Simulation summary

## rhombohedral Sr3Cr2O8 (space group R-3m, rhombohedral)
r2SCAN results
lattice constant a: 5.568 Å
lattice constant c: 20.26 Å
density: 4.532 g/cm³
mean distance to the nearest neighbour: 1.885 Å
shortest distance from O to its first shell of neighbours: 1.693 Å
longest distance from O to its first shell of neighbours: 1.712 Å
experiment: a = 5.572, c = 20.172 Å (trigonal R-3m, 300 K, powder XRD)

## monoclinic Ba3Sr3Ir3Al2Ga (space group Cm, monoclinic)
PBEsol results
density of states within about 0.4 eV of the Fermi level: 0.836 states/eV per atom

## orthorhombic Cs4Ca2Cl4IBr3 (space group Amm2, orthorhombic), uniaxial strain ε = +0.5% along [010]
r2SCAN results
electron effective mass: 0.38 m_e

## Cu3SbSe4 (space group Amm2)
PBEsol results
density of states within about 0.4 eV of the Fermi level: 0.507 states/eV per atom
energy relative to the I-42m order: 29.48 meV/atom